- Ti3ZrSi4 in Pm: PET-OMat-S (machine-learned potential) bulk elastic modulus 142 GPa
- B1 InN: GGA-PBE bulk elastic modulus 155 GPa [experiment: bulk modulus 163 GPa (rock-salt, high-pressure phase, zero-pressure value, energy-dispersive XRD)]
- NbSiC2 in P3m1: PET-MAD-S 1.6 (machine-learned potential) bulk elastic modulus 198 GPa
- cubic SrZrO3 in Pm-3m: GGA-PBE bulk elastic modulus 153 GPa [experiment: SrZrO3 (Pnma): bulk modulus 157 GPa (powder, quoted from McKnight et al. and Knight and Bull)]